First-principles data

crystal & space group & system & method & remark & result & lab value \\
\hline
tetragonal Na2Zn2SiSe & No. 99 & - & r²SCAN & doubtful: it includes the strain energy of another functional's geometry & heat of formation -0.44 eV per atom & - \\
Mg3ZnS3Se & Pmm2 & -2% biaxial strain in the (001) plane & WC & - & electron effective mass 0.21 m0 & - \\
tetragonal Al4NbRu5 & No. 83 & +3% shear strain between [110] and [001] & optB86b-vdW & - & density of states within about 0.2 eV of the Fermi energy 0.560 states/eV per atom & - \\
Mn2AsPO6 & - & two-dimensional crystal & HSE03 & not the ground state; doubtful & electron affinity 2.86 eV & - \\
rhombohedral KCrSe2 & No. 166 & - & PET-OMat-S (machine-learned potential) & - & heat of formation -0.83 eV per atom & - \\
hexagonal carborundum & No. 187 & - & non-SCC DFTB (tight binding) & - & V/N 11.6 A^3/atom & SiC (R3m): volume 10.36 Å³/atom (diffraction) \\
ordered InTe0.5Se0.5 & - & two-dimensional crystal, -1% uniaxial strain in its plane, at right angles to a shortest lattice vector & GGA-PBEsol & - & average nearest-neighbor distance 2.726 Å; thickness between the outermost atoms 5.451 Å; distance from tellurium to the closest atom in its first coordination shell 2.800 Å; distance from tellurium to the furthest atom in its first coordination sphere 2.803 Å; in-plane lateral strain 0.278 % & - \\
cubic ordered In0.5Ga0.5 & No. 221 & - & SCAN & - & V/N 22.3 A^3/atom & - \\
In2AsSb & P3m1 & - & GGA-PBEsol & - & lowest zone-center optical phonon frequency (negative if imaginary) 33.04 cm^-1 & - \\
tetragonal lithium metaarsenite & No. 99 & - & PBE+D3(BJ) & - & lowest zone-center optical phonon frequency (negative if imaginary) -102.9 cm^-1; direction-averaged optical dielectric constant 6.946; polarization-averaged long-wavelength refractive index 2.635 & - \\
rhombohedral lithium metaniobate & No. 161 & at 12 GPa & GGA-PBE & doubtful: it includes the strain energy of another functional's geometry & enthalpy difference with respect to the R-3c structure -38.86 meV/atom & - \\
orthorhombic In2AlPAs2 & No. 44 & - & GGA-PBE & - & G_Hill 30.96 GPa; Young's modulus (Voigt–Reuss–Hill average) 78.88 GPa; hole conductivity effective mass (directional harmonic mean) 0.076 m0 & - \\
monoclinic Nb3Mo2N5 & No. 12 & - & PET-OMat-S (machine-learned potential) & - & V/N 10.7 A^3/atom & - \\
GeAs2S2Te2 & I-4m2 & - & GGA-PBE & - & heat of formation 0.13 eV per atom & - \\
monoclinic PtAgCu3 & No. 8 & - & PET-OMat-S (machine-learned potential) & - & G_Hill 34.69 GPa; Young's modulus (Voigt–Reuss–Hill average) 96.36 GPa; Hill-averaged Poisson ratio 0.389; longitudinal sound velocity vl (polycrystalline) 4.008 km s⁻¹; aggregate shear-wave velocity VS 1.710 km s⁻¹; Debye temperature derived from elastic moduli 239.8 K & - \\
trigonal ZnSnPAs & No. 156 & - & DFT-LDA & - & G_Hill 34.69 GPa; Young's modulus (Voigt–Reuss–Hill average) 88.64 GPa; C11 129.5 GPa; C12 49.49 GPa; C13 26.32 GPa; C33 135.9 GPa & - \\